First-principles data

| Crystal | Space group | Case | Theory | Remark | Result | experiment |
|---|---|---|---|---|---|---|
| Na2TaNbO6 | P4/mmm | - | LAK | - | theoretical band gap Eg 2.30 eV | - |
| WZ GaAs | - | +1.5% strain along the [0001] axis, no transverse cell relaxation | PW91 | without LO-TO splitting | highest-frequency Γ mode without LO–TO splitting 250 cm-1 | GaAs (P63mc): highest zone-centre phonon = 267 cm⁻¹ (nanostructure, Raman scattering at room temperature) |
| NbTiGe2 | Pmmm | at the lattice parameters of HfTiGe2 | AM05 | - | theoretical band gap Eg 0.00 eV | - |
| In5Ga3P3Sb5 | Pm | under biaxial strain of +1.2% in the (100) plane | r²SCAN+D4 | - | theoretical band gap Eg 0.00 eV | - |